Within r²SCAN+D4, Nb$_2$TeO$_7$ in P2$_1$/c, #14 is found to have a volume of 12.6 Å³ per atom. Within r2SCAN meta-GGA, CsPbCl$_2$F in P4/mmm, #123 is found to have a formation energy of -2.07 eV per atom. Within HSE06 hybrid DFT, Cu$_3$TaTe$_2$Se$_2$ in Cmm2, #35 is found to have a calculated least direct gap of 2.44 eV. K$_2$Pb$_2$S$_3$ in I2$_1$3, #199 was studied in r2SCAN meta-GGA, where its density equals 4.35 g/cm³ and its cohesive energy equals 3.27 eV/atom. Within r2SCAN meta-GGA, NaAu(IO$_3$)$_4$ in C2, #5 is found to have a volume of 16.1 Å³ per atom. Experimentally, NaAu(IO3)4 (P1) has a volume of 15.52 Å³/atom (293 K, diffraction). Nb$_2$O$_3$BrCl$_3$ in Pna2$_1$, #33 was studied in an optimally tuned hybrid (PBE-based), where its tuned share of exact exchange at short range equals 43.6 % and its spread of the Wannier function that it's tuned on equals 1.84 Å². Within r²SCAN+rVV10, ordered Ge$_{0.875}$Si$_{0.125}$ in P$\bar{4}$3m, #215 is found to have a lowest optical vibration at Γ of 81 cm⁻¹ and a highest vibration at Γ, with the longitudinal shift of 390 cm⁻¹. Cs$_2$W$_2$O$_7$ in C2/c, #15 was studied in r2SCAN meta-GGA, where its static dielectric constant equals 5.4. Within r²SCAN+rVV10, I in Cmcm, #63 is found to have a volume of 41.5 Å³ per atom. When I (Cmce) is measured, the volume is 42.63 Å³/atom (diffraction). BaIn$_2$ in Imma, #74 was studied in linear response in PBEsol, where its electron-phonon coupling λ equals 0.19. Within r2SCAN meta-GGA, CsCu3S2 in P-3m1 is found to have a volume of 27.3 Å³ per atom. BaBiN in Pmmn was studied in r²SCAN+rVV10, where its volume equals 25.8 Å³ per atom. Within r²SCAN+rVV10, CaO in P6$_3$/mmc, #194 is found to have a magnetic moment of 0.00 μB per atom. LuAlF6 in Fm-3m was studied in r2SCAN meta-GGA, where its volume equals 15.2 Å³ per atom. Within HSE06 hybrid DFT, GaSiS in R$\bar{3}$m, #166 is found to have a calculated band gap of 1.85 eV. Within r2SCAN meta-GGA, rock-salt CaSe in Fm-3m is found to have a density-of-states mass of the electrons of 1.036 mₑ, an electron mass in the lightest direction of 0.409 mₑ, an electron mass in the heaviest direction of 0.409 mₑ, an electrons' distance to the next band at their edge of 3.06 eV, a density-of-states mass of the holes of 1.497 mₑ and a hole mass in the lightest direction of 0.773 mₑ.